r2SCAN+D3(BJ) gives rhombohedral Te8 Ti3 Zr1 in R-3m a lattice parameter a of 7.629 Å, a c of 20.70 Å, a density ρ of 5.994 g/cm³, a ⟨dNN⟩ of 2.786 Å, a smallest first-neighbour distance of tellurium of 2.775 Å and a maximum first-shell bond length around tellurium of 2.864 Å.

HISS gives cubic Al1 As1 Ni1 in F-43m a calculated bandgap energy of 0.00 eV.

r2SCAN gives trigonal As2 Mn2 Sr1 in P-3m1 (remark: not the ground state; doubtful: it relaxed to a cell whose proportions differ from the given one's by over 8%) an average volume per atom of 24.2 Å3/atom.

LAK predicts that rhombohedral Al1 B2 Ga1 N4 in R3m has a me* of 0.43 m_0.

HSE12 gives cubic Si1 V6 W1 in Pm-3 a density of states within about 0.2 eV of the Fermi energy of 0.399 states/eV per atom.

SevenNet-0 (machine-learned potential) gives TaNbNi in Ima2 a min. optical phonon freq. at Γ (imag. as negative) of 82.33 cm^-1.

r2SCAN gives rhombohedral Pb1 S5 Sn4 in R-3m an average volume per atom of 24.9 Å3/atom.

PET-OMat-S (machine-learned potential) predicts that orthorhombic Mo2 Pb3 Sb1 in Fmm2 has a Voigt–Reuss–Hill shear modulus of 48.60 GPa, a Hill-averaged Young's modulus of 124.0 GPa, a polycrystalline Poisson's ratio ν (Hill average) of 0.276, a longitudinal wave velocity of the polycrystalline aggregate of 3.712 km s⁻¹, a speed of sound (shear waves, polycrystal) of 2.064 km s⁻¹ and a θD^el of 241.8 K.

HLE17 gives orthorhombic In1 N4 Sc1 Y2 in Cmmm (pressure: 8 GPa) a calculated smallest valence-to-conduction band gap at the same k-point of 1.333 eV.

LDA gives wurtzite beryllium selenide (under biaxial strain of +1.5% in the (11-20) plane) a calculated bandgap energy of 3.64 eV. Measurements on unstrained BeSe (F-43m) find a band gap of 4.2 eV.

rVV10 predicts that Ga2SeS in P3m1 (+1.5% uniaxial strain along [1-100], other dimensions held) (remark: without LO-TO splitting) has a top zone-centre optical mode of 314 cm^-1. Measurements on unstrained GaSe0.5S0.5 (alloy, layered hexagonal, P63/mmc) find a highest zone-centre phonon of 340 cm⁻¹ (Raman spectroscopy).

r2SCAN+rVV10 gives TiNbAl2 in P4/mmm an average volume per atom of 16.2 Å3/atom.